Computed values

Y3AlSe2 (Immm), (001) surface, 19.0 Å film by LDA -> work function 3.08 eV
orthorhombic WAs₂ (Cmc2₁), (010) surface plane, 11.7 Å film by HSE06 -> work function 4.93 eV
Sr2Pt2Pd2P3 (I-4m2), (100) surface, 4.2 Å film by PBEsol -> work function 3.90 eV
NbTi5C6 (C2/m), (010) surface, 4.6 Å film by HSE06 -> work function 4.01 eV
rhombohedral Ca₄Pd₂Au (R3̄m), (0001) surface plane, 8.1 Å film by vdW-DF3-opt1 -> work function 2.75 eV
Ta₆Al₇, (10-11) film, about 13 Å thick by HSE06 -> work function 3.99 eV
orthorhombic In₅P₂Sb₃ (Immm), (010) surface plane, 11.5 Å film by r2SCAN+SOC -> work function 4.41 eV
orthorhombic TaPtSe₅ (Cmcm), sheet, 1 layer by HSE06+D3(BJ) -> work function 5.68 eV
tetragonal Sc₂Cu₂In (P4/mbm), (100) surface plane, 10.7 Å film by PBEsol -> work function 3.56 eV
PdNi₄, (110) film, about 9 Å thick ({100} on the underlying cubic axes), with Au for the outermost Pd by LDA -> work function 5.20 eV
CrRh₄, (110) film, about 13 Å thick ({210} on the underlying cubic axes) by PBEsol -> work function 4.68 eV
tetragonal CuIn₄ (P4/nbm), (001) surface plane, 11.5 Å film by r2SCAN (remark: doubtful) -> work function 3.87 eV
monoclinic CoGe₂ (C2/m), (100) surface plane, 7.2 Å film by SOGGA -> work function 4.59 eV
hexagonal VSe₂ (P6₃/mmc), sheet, 2 layers by r2SCAN+D3(BJ) (remark: doubtful) -> work function 5.35 eV [expt.: VSe2 (P-3m1): work function 5 eV (film, 1 layer, 300 K, synchrotron photoemission)]
PtPdTe₃Se, neutral vacant Te site (site 1 of 3) in a sheet, 24-atom cell by r2SCAN (remark: doubtful) -> work function 5.47 eV
tetragonal Ti₄RuPd (P4/mmm), (110) surface plane, 6.5 Å film by r2SCAN -> work function 4.17 eV
trigonal Sc₃GeS₂ (P3̄m1), (112̄0) surface plane, 7.4 Å film by HSE06 -> work function 3.62 eV
Sb₂SSeTe, Ge substitutional on Sb (site 4 of 6) in a sheet, 1 in 18 by SCAN+rVV10 (remark: doubtful: the cells may differ in a second way, such as a distortion that only some of them made, so their differences needn't come from the stated change) -> work function 5.69 eV
Ca6GaAl (I4/mmm), (100) surface, 5.2 Å film by vdW-DF3-opt1 -> work function 3.02 eV
MgLa2 (Cmcm), (100) surface, 3.8 Å film by PBEsol -> work function 2.99 eV
Ta2PtPd4 (C2/m), (100) surface, 13.3 Å film by r2SCAN+rVV10+SOC -> work function 4.55 eV
rhombohedral InSbSe₂ (R3̄m), (101̄0) surface plane, 4.8 Å film by TASK -> work function 4.47 eV
rhombohedral Ti₂AlC (R3m), (112̄0) surface plane, 7.6 Å film by HISS -> work function 2.97 eV
cubic TiTaMoIr (F4̄3m), (110) surface plane, 8.9 Å film by BEEF-vdW -> work function 4.77 eV